First-principles data

crystal	space group	case	method	remark	result	experiment
B$_2$SeS$_2$	I4$_1$md	-	HSE06	-	theoretical band gap 3.00 eV	-
Ba3PtO	P3m1	-	r2SCAN+rVV10	-	density 6.06 g/cm³; cohesive energy 4.53 eV/atom; states at Fermi level 0.298 per eV per atom	-
cation-initiated Mg$_2$Cd$_2$Se$_3$Te-on-In$_2$PAs heterostructure containing P–Zn atom pairs, with the substrate under +0.5% strain	-	-	VASP (PBE)	positive if it keeps its carrier in the second material	valence band offset 0.873 eV; conduction band offset 0.265 eV	-
ordered Ba$_{0.75}$Ca$_{0.25}$Nd$_2$PdO$_5$	Pnc2	-	r²SCAN	-	volume 14.9 Å³/atom	-
ThRh	Cmcm	-	r²SCAN	-	formation energy -1.00 eV/atom	formation enthalpy -232.6 kJ/mol, or -1.205 eV/atom (orthorhombic, 298 K)
K2Rh5B4	Fmmm	-	r²SCAN	-	net magnetic moment 0.00 μB/atom	-
Cl|Ge1Si1|H at −3% strain with 3.3×10¹² electrons per cm²	-	-	VASP (PBE, rigid bands)	-	Stark shift of the gap 67 meV; gate voltage -0.0425 V; capacitance-equivalent thickness 1.67 nm	-
CsCaPd$_4$As$_4$	P4/mmm	-	GGA-PBE	-	density 6.45 g/cm³; cohesive energy 3.51 eV/atom; states at Fermi level 0.57 per eV per atom	-
ThGeTe	I4/mmm	-	GGA-PBEsol	-	formation energy -1.02 eV/atom	-
Zr$_4$Ir$_4$Sn$_2$Sb$_2$O	Cmm2	without spin polarization	r²SCAN	-	density 10.34 g/cm³; cohesive energy 6.03 eV/atom; states at Fermi level 0.708 per eV per atom	-
Ra2YTaO6	Fm-3m	-	r²SCAN	-	volume 15.6 Å³/atom	-
YRh$_2$Si$_2$	I4/mmm	-	GGA-PBEsol	-	density 7.30 g/cm³; states at Fermi level 0.45 per eV per atom	-
Ba2Bi	I4/mmm	(001) surface	r2SCAN+rVV10	-	surface energy 0.43 J/m2	-
Pt$_3$Ru-covered Rh(111) at P = 100 Pa and T = 250 °C	-	-	our DFT code (PBE)	-	lowest exchange energy with the second layer -0.24 eV; barrier of O + H 0.72 eV; log10 of the cleaning time in seconds -4.96	-
Li$_2$Ta$_3$WO$_{12}$	Cmm2	-	r²SCAN	-	density 7.53 g/cm³; energy above competing phases 95 meV/atom; cohesive energy 6.50 eV/atom; states at Fermi level 0.22 per eV per atom	-
KLiO	Cmce	-	HSE06	-	theoretical least direct gap 4.13 eV	-
PbZn$_{26}$OS$_{26}$	P1	-	r²SCAN	-	formation energy -0.97 eV/atom	-
NaCuNb$_2$S$_4$	R$\bar{3}$m	-	BEEF-vdW	-	volume 18.3 Å³/atom	-
Sr$_2$OsIr$_3$	R$\bar{3}$m	-	r²SCAN	-	volume 19.0 Å³/atom	-
Si: silicon with 1 B and 1 P added, and 4 Si removed, structure a7f9a9	-	-	r²SCAN	-	energy from the start -0.84 eV	-
PdBi$_2$	Fm$\bar{3}$m	(1 1 1) surface	r2SCAN+rVV10	-	surface energy 0.70 J/m2	-
TbRhTl	P-62m	(11-21) surface	RPBE	-	adsorption energy of C by RPBE 2.74 eV	-
CsScInF$_7$	Pmma	-	evGW0	-	theoretical band gap 8.97 eV	-
Ga$_3$InAs$_3$Sb strained by −1.5% and capped with In$_4$P$_3$As, cation layer first	-	-	VASP (PBE)	positive if it keeps its carrier in the second material	valence band offset 0.471 eV; conduction band offset 0.298 eV	-
Li4PtIn	P6/mmm	(10-10) surface	r²SCAN	-	work function 2.99 eV	-
ZnTe doped to 10^17.4 cm⁻³ with phosphorus, grown at 1000 °C in 10^0 bar of hydrogen with the anion chemical potential a fraction 0.43 of the way from the anion-poor to the anion-rich limit, and subsequently annealed at 400 °C	-	-	VASP (PBEsol with hybrid band edges)	in holes, at the solubility limit	log10 of the doping limit per cm³ 19.20	-
GaAs, doped with 10^16.4 cm⁻³ Be, grown at 500 °C with anion share 0.5 and 10^−1 bar of hydrogen, annealed at 400 °C	-	-	HSE (33% exact exchange) defect energies in mass action	an upper limit	log10 of the compensating charge per cm³ 12	-
20 µm of 4H-Al3GaN4, doped to 2e15 cm⁻³	-	-	GGA-PBEsol	-	energy above the binaries 12.8 meV per atom	-
IF$_5$	Cm	-	vdW-DF-cx	-	volume 17.5 Å³/atom	IF5 (C2/c): volume 15.91 Å³/atom (diffraction)
CsNi$_5$InSe$_2$	P4/mmm	-	GGA-PBE	-	volume 18.2 Å³/atom	-
CeThN2BrCl	P4mm	-	r²SCAN	-	net magnetic moment 0.00 μB/atom	-
antiperovskite Ba$_3$SnO	Pm$\bar{3}$m	(1 0 0) surface	r2SCAN+rVV10	-	surface energy 0.77 J/m2	-